{"formula": "HfSSe", "sg": "P2/m", "xc": "PBE0@PBE", "computed electronic band gap [eV]": 1.81}
{"formula": "AlBN3Y", "sg": "P3m1", "xc": "r2SCAN+rVV10", "computed electronic band gap [eV]": 0.46}
{"formula": "Cl8SbTa", "sg": "P2", "xc": "HSE03", "computed electronic band gap [eV]": 2.59}
{"formula": "NaAg3Li4S4", "sg": "P-43m", "case": "+2% biaxial strain in the (001) plane, other dimensions held", "xc": "HSEsol", "computed electronic band gap [eV]": 1.92}
{"formula": "SrSnF4", "sg": "R-3m", "xc": "HSE06@PBE", "computed electronic band gap [eV]": 4.60}
{"formula": "ordered W0.5Mo0.5S2", "sg": "Pm", "case": "+1% biaxial strain in the (001) plane", "xc": "r2SCAN", "computed electronic band gap [eV]": 0.88, "lab value": "unstrained W0.5Mo0.5S2 (alloy, P63/mmc): band gap = 1.4 eV (photoluminescence at ambient conditions)"}
{"formula": "S2Se2VZr", "sg": "P-3m1", "case": "-1.5% biaxial strain in the (0001) plane", "xc": "PBE", "computed electronic band gap [eV]": 0.00}
{"formula": "ordered W0.25Mo0.75S2", "sg": "Imm2", "case": "-1.5% uniaxial strain along [100]", "xc": "PBE+D3(BJ)", "computed electronic band gap [eV]": 0.81}
{"formula": "BiSbSeTe2", "case": "freestanding sheet, +3% biaxial strain in its plane", "xc": "r2SCAN+D3(BJ)", "computed electronic band gap [eV]": 0.67}
{"formula": "Mg2PdPt", "sg": "Fm-3m", "xc": "LDA", "computed electronic band gap [eV]": 0.00}
{"formula": "Ag2Ni3Sn2", "sg": "C2/m", "xc": "PW91", "computed electronic band gap [eV]": 0.00}
{"formula": "Ba2O6SnTi", "sg": "P4/mmm", "case": "at 4 GPa", "xc": "PBEsol", "computed electronic band gap [eV]": 2.60}